DFT results

YWN₃ [R3c, No. 161], at T = 600 K
functional: r²SCAN
100 × F_cubic/F_harmonic at classical thermal displacements: 20
percentage of the inverse lifetime of heat-carrying phonons due to four-phonon collisions: 8
percentage of κ_lat carried by phonon coherences: 17

BaMnSiSe₄ [P2₁/m, No. 11]
functional: r²SCAN+rVV10
heat capacity per unit mass at constant volume and 298 K: 0.304 kJ/(kg K)

NiCu₇ [Fm-3m, No. 225]
functional: r²SCAN
phonon cut-off frequency ν_max: 268 cm-1
phonon band center: 179 cm-1
ΘD from the first moment of the phonon DOS: 344 K
largest frequency gap in the phonon band structure: 0 cm-1
vibrational zero-point energy: 33.4 meV per atom
heat capacity per unit mass at constant volume and 298 K: 0.371 kJ/(kg K)

Ba₃Te₄O₁₁ [P-1, No. 2]
functional: r²SCAN
volume per atom: 19 Å3/atom
experiment: volume 18.23 Å³/atom (diffraction)

Pd₂GeO₆ [C2/m, No. 12], n-type carriers
functional: HSE06 + SOC
peak thermoelectric power factor per relaxation time at 300 K for a thermopower magnitude of 100 μV/K or more: 4.5 ×10¹⁰ W/(m K² s)

berlinite-type boron phosphate
functional: r²SCAN
phonon cut-off frequency ν_max: 1305 cm-1
highest LO phonon frequency at Γ: 1305 cm-1
phonon band center: 641 cm-1
ΘD from the first moment of the phonon DOS: 1229 K
largest frequency gap in the phonon band structure: 126 cm-1
vibrational zero-point energy: 119.1 meV per atom

CsYbS₂ [R-3m, No. 166], at T = 300 K
functional: r²SCAN+rVV10
100 × F_cubic/F_harmonic at classical thermal displacements: 22
percentage of the inverse lifetime of heat-carrying phonons due to four-phonon collisions: 25
percentage of κ_lat carried by phonon coherences: 1

Nd₄O₄Se₃ [Amm2, No. 38], positive charge carriers (holes)
functional: r²SCAN + SOC
thermopower at 300 K for a doping level of 1e+18 cm⁻³: 601 μV K⁻¹
thermopower at 300 K for a doping level of 1e+19 cm⁻³: 408 μV K⁻¹
thermopower at 300 K for a doping level of 1e+20 cm⁻³: 244 μV K⁻¹
thermopower at 300 K for a doping level of 1e+21 cm⁻³: 88 μV K⁻¹